Simulation summary

With HSE06, we obtain for bismuth zinc oxyborate (#32) a volume per atom of 12.2 Å³ per atom. Experiment gives it a volume of 12.13 Å³/atom (293 K, diffraction).
Calculations on Zr3N4 (Cmcm) with r²SCAN yield a volume per atom of 12.3 Å³ per atom. When Zr3N4 (I-43d) is measured, the volume is 10.94 Å³/atom (diffraction).
With r2SCANh, we obtain for AgTeO3 (P21/m) a volume per atom of 13.8 Å³ per atom.
With r²SCAN, we obtain for Ti6Al2O (#225) a volume per atom of 15.0 Å³ per atom.
Calculations on vanadyl molybdate (#85) with r2SCAN+U+rVV10 yield a volume per atom of 12.7 Å³ per atom. In the lab, it shows a volume of 13.30 Å³/atom (diffraction).
Calculations on Rb3MnO3 (#14) with r²SCAN yield a volume per atom of 20.2 Å³ per atom.
With r²SCAN, we obtain for Li2Sr2Mg15 (#166) a volume per atom of 25.8 Å³ per atom.
With r2SCAN+rVV10, we obtain for In5Sb3S3 (#25) a volume per atom of 32.4 Å³ per atom.
Calculations on sodium orthophosphate (#31) with r²SCAN yield a volume per atom of 13.5 Å³ per atom.
Calculations on MgZn2O3 (Cmc21) with r²SCAN yield a volume per atom of 11.8 Å³ per atom.
Calculations on KTlCl4 (#88) with r2SCAN+rVV10 yield a volume per atom of 29.5 Å³ per atom. When it is measured, the volume is 30.33 Å³/atom (diffraction).
Calculations on Sr2PdGa3 (#191) with r²SCAN yield a volume per atom of 25.5 Å³ per atom.
Calculations on LaCuTe2 (#14) with r²SCAN yield a volume per atom of 28.3 Å³ per atom.
Calculations on MnGa2 (#2) with r2SCAN+rVV10 yield a volume per atom of 14.9 Å³ per atom.
Calculations on Cu2ZnGeSe2S2 (#5) with HSE06+D3 yield a volume per atom of 19.6 Å³ per atom.
Calculations on Cu2CdSiSeS3 (Cm) with HSE06 yield a volume per atom of 20.2 Å³ per atom.
Calculations on Mo4O11 (#26) with r2SCAN+U yield a volume per atom of 15.5 Å³ per atom. In experiments on Mo4O11 (Pna21), the volume is 15.03 Å³/atom (diffraction).
Calculations on Ba3CdO (#140) with r2SCAN+rVV10 yield a volume per atom of 32.7 Å³ per atom.
Calculations on cesium metatitanate (#63) with HSE06 yield a volume per atom of 19.9 Å³ per atom.
With r2SCAN+rVV10, we obtain for BiGaTe (#62) a volume per atom of 31.2 Å³ per atom.
Calculations on As2TeSe2 (C2/m) with r2SCAN+rVV10 yield a volume per atom of 26.1 Å³ per atom.
Calculations on RbMn2Se4 (P2/m) with r²SCAN yield a volume per atom of 27.7 Å³ per atom.
Calculations on Tm3Ni2Ga9 (Immm) with r²SCAN yield a volume per atom of 16.9 Å³ per atom.
Calculations on CuCd2InS4 (#8) with HSE06 yield a volume per atom of 23.6 Å³ per atom.
Calculations on SrPd3O6 (#65) with r2SCANh yield a volume per atom of 11.9 Å³ per atom.
Calculations on ZrRhCu (#129) with r²SCAN yield a volume per atom of 16.1 Å³ per atom.
Calculations on BaCaMgP2 (#36) with r2SCAN+rVV10 yield a volume per atom of 25.5 Å³ per atom.
With r2SCAN+rVV10, we obtain for CuIn3As2Se2 (P-4m2) a volume per atom of 26.2 Å³ per atom.
With r²SCAN, we obtain for Hf3NiN (#63) a volume per atom of 15.5 Å³ per atom.
Calculations on ordered Hg0.5Zn0.5SnAs2 (#82) with HSE06+D3 yield a volume per atom of 25.7 Å³ per atom.
Calculations on Sb(TeO3)Cl (#62) with r2SCAN+rVV10 yield a volume per atom of 18.1 Å³ per atom.
Calculations on AgBSe2 (I-42d) with r²SCAN yield a volume per atom of 19.1 Å³ per atom.